DFT results

HSE06+D3(BJ) gives hafnium diselenide (HfSe2) [R-3m] a calculated band-gap energy of 0.7 eV. In the lab, HfSe2 (P-3m1) shows a band gap of 1.1 eV.

r²SCAN gives orthorhombic zirconium molybdate (+2% uniaxial strain along [010]) a unit-cell edge length a of 5.873 Å, a unit-cell parameter b of 7.487 Å, a unit-cell parameter c of 9.159 Å, a D_calc of 3.390 g/cc, an average distance from each atom to its closest neighbor of 1.782 Å and a distance from zirconium to the closest atom in its first coordination shell of 2.050 Å. In the lab, ZrMo2O8 (Pmn21) shows a = 5.88, b = 7.316, c = 9.139 Å (diffraction, on the paper's own axes). In the lab, unstrained ZrMo2O8 (monoclinic, C2/c) shows a density of 4.771 g/cm³ (powder, X-ray density, X-ray diffraction).